[HSE06@PBE] Al3InO6 (R3, No. 146), neutral Al antisite on the In site, 40-atom simulation cell: calculated maximum gap around the Fermi energy = 5.686 eV, calculated electronic gap between occupied and empty levels = 5.686 eV
[DFT (PBEsol)] AlLaO3 (Imma, No. 74), Sn-on-Al substitution, 1-in-8 replacement: calculated maximum gap around the Fermi energy = 3.734 eV, calculated electronic gap between occupied and empty levels = 0.000 eV [observed: undoped AlLaO3 (perovskite): band gap = 5.6 eV (d-state bandgap)]
[HSE06@PBE] NaGe3P3 (Pmc21): calculated maximum gap around the Fermi energy = 1.719 eV, calculated electronic gap between occupied and empty levels = 1.719 eV [observed: band gap = 2.06 eV (powder, diffuse reflectance)]
[RPBE] Al2SeS, Cd substituting for Al (next to 1 Al and 3 S) in a sheet, 12.5% Cd: calculated maximum gap around the Fermi energy = 1.508 eV, calculated electronic gap between occupied and empty levels = 0.033 eV
[HSE06@PBE] SnGeO4 (Pc, No. 7), Al-on-Ge substitution, 1-in-4 replacement: calculated maximum gap around the Fermi energy = 2.650 eV, calculated electronic gap between occupied and empty levels = 1.576 eV, total magnetic moment per cell = 1 μ_B, largest local spin magnetic moment μ_spin = 0.262 μ_B
[DFT (PBE)] TiHfPb2O6 (R3m, No. 160): calculated maximum gap around the Fermi energy = 2.555 eV, calculated electronic gap between occupied and empty levels = 2.555 eV
[DFT-LDA] CsCl (Pm-3m, No. 221), Se-on-Cl substitution, 1-in-16 replacement: calculated maximum gap around the Fermi energy = 3.742 eV, calculated electronic gap between occupied and empty levels = 0.000 eV [observed: undoped CsCl (Pm-3m): band gap = 8.2 eV]
[DFT (PBE)] ScAl3C3 (P63/mmc), neutral C vacancy (3-fold site), 56-atom cell: calculated maximum gap around the Fermi energy = 0.438 eV, calculated electronic gap between occupied and empty levels = 0.000 eV
[DFT (PBEsol)] ZrHf3O8 (Pmm2, No. 25), N-on-O substitution (site 2 of 6), 3.12% N doping: calculated maximum gap around the Fermi energy = 3.333 eV, calculated electronic gap between occupied and empty levels = 0.280 eV
[DFT (PBEsol)] Ga2TeSe, 2D sheet: calculated maximum gap around the Fermi energy = 1.160 eV, calculated electronic gap between occupied and empty levels = 1.160 eV
[optB88-vdW] cristobalite-like BPO4, Si-on-P substitution, 1-in-5 replacement: calculated maximum gap around the Fermi energy = 7.076 eV, calculated electronic gap between occupied and empty levels = 0.000 eV
[PW91] HfZrO4 (P21), N substituting for O (site 2 of 4), 12.5% N: calculated maximum gap around the Fermi energy = 1.997 eV, calculated electronic gap between occupied and empty levels = 0.384 eV
[DFT (PBE)] AlGa2ScN4 (P-42m, No. 111): calculated maximum gap around the Fermi energy = 2.625 eV, calculated electronic gap between occupied and empty levels = 2.625 eV
[PBE+D3] As2Te3 (C2/m, No. 12), neutral Te antisite on the As site (next to 6 Te), 30-atom simulation cell (remark: doubtful: the k-points may have missed a band edge, or a crossing of bands): calculated maximum gap around the Fermi energy = 0.234 eV [observed: undoped As2Te3 (C2/m): band gap = 1.0 eV (298 K)]
[B3LYP] Zn2MgO3 (P21, No. 4), neutral missing Zn atom (site 1 of 2), 24-atom simulation cell: calculated maximum gap around the Fermi energy = 1.937 eV, calculated electronic gap between occupied and empty levels = 0.000 eV, total magnetic moment per cell = 2 μ_B, largest local spin magnetic moment μ_spin = 0.455 μ_B [observed: Zn2MgO3 (alloy, P63mc): band gap = 3.99 eV (film, optical transmission)]
[DFT-LDA] GaAl3N4 (R-3m): calculated maximum gap around the Fermi energy = 3.005 eV, calculated electronic gap between occupied and empty levels = 3.005 eV [observed: Al0.75Ga0.25N (alloy, wurtzite, P63mc): band gap = 5.25 eV (film, 300 K, deep-UV photoluminescence)]